| Formula | Space group | System | experimental value | Method | Result |
|---|---|---|---|---|---|
| FeNiO4 | - | 2D form | - | PBEsol | N(E) within ~0.2 eV of EF 0.360 states/eV per atom; spin polarisation in the vicinity of the Fermi level -100 %; maximum spin magnetic moment on a single atom 1.861 Bohr magnetons |
| hcp Nb | - | - | - | SevenNet-l3i5 (machine-learned potential) | min. optical phonon freq. at Γ (imag. as negative) 62.62 cm^-1 |
| MgZn7O8 | Pm | under biaxial strain of -0.8% in the (010) plane | - | rigid-ion Morse (force field) | strain-induced change in total energy 0.670 meV per atom; mean in-plane stress (negative in compression) -1.106 GPa |
| Ba2ZrSnO6 | P4/mmm | under biaxial strain of -0.5% in the (001) plane | - | PET-OMat-S+D3(BJ) (machine-learned potential) | min. optical phonon freq. at Γ (imag. as negative) 89.92 cm^-1 |
| Mg3Pb3S5Se | P3m1 | - | - | PET-OMAD-S (machine-learned potential) | min. optical phonon freq. at Γ (imag. as negative) 33.39 cm^-1 |
| Li2Mn3SbO8 | P31c | - | - | r2SCAN | net magnetization 0.86 μB/atom |
| HfS2 | - | sheet | - | rev-vdW-DF2 | mean in-plane stiffness (2D Young's modulus) 86.84 N/m |
| HfZrSeSTe2 | - | 2D form | - | PBEsol | cell length a 7.474 angstrom; b-axis length 13.08 angstrom; nearest-neighbor distance averaged over all atoms 2.672 angstrom; thickness excluding van der Waals radii 3.761 angstrom |
| PbZnTe2 | I4/mcm | - | - | PBE | cell length a 8.042 angstrom; c-axis length 7.146 angstrom; mass density 7.585 g/cm3; nearest-neighbor distance averaged over all atoms 2.904 angstrom; smallest first-neighbour distance of tellurium 2.722 angstrom; maximum first-shell bond length around tellurium 2.722 angstrom |
| VO2(B) | C2/m | - | - | PBE | N(E) within ~0.4 eV of EF 0.413 states/eV per atom; spin polarisation in the vicinity of the Fermi level 92.35 %; maximum spin magnetic moment on a single atom 0.897 Bohr magnetons |
| Nb4C3Hf | P63/mmc | -3% biaxial strain in the (0001) plane | - | PET-OMAD-S (machine-learned potential) | cell volume per atom 13.0 A^3/atom |
| ZrV2SSe5 | P3m1 | - | - | LDA | N(E) within ~0.2 eV of EF 0.561 states/eV per atom; spin polarisation in the vicinity of the Fermi level 6.22 %; maximum spin magnetic moment on a single atom 0.704 Bohr magnetons |
| rock-salt InN | - | +1.5% shear, axes [110] and [001] | - | PET-OMat-S (machine-learned potential) | strain-induced change in total energy 1.124 meV per atom; shear stress 1.792 GPa |
| CoNi3 | Cmmm | +2% equibiaxial strain in (001), other strain components zero | unstrained CoNi3 (alloy, Fm-3m): ordered moment 1.9 μB (for Co, neutron diffuse scattering) | r2SCAN | N(E) within ~0.2 eV of EF 0.980 states/eV per atom; avg. Fermi velocity vF 3.109 10⁵ m/s; spin polarisation in the vicinity of the Fermi level -73.10 %; maximum spin magnetic moment on a single atom 1.948 Bohr magnetons |
| HfSiGe2 | R3m | - | - | PBE | computed energy band gap 0.00 eV |
| ZrSnS4 | P-3m1 | - | - | rev-vdW-DF2 | hole effective mass (harmonic mean over directions) 0.746 m_e |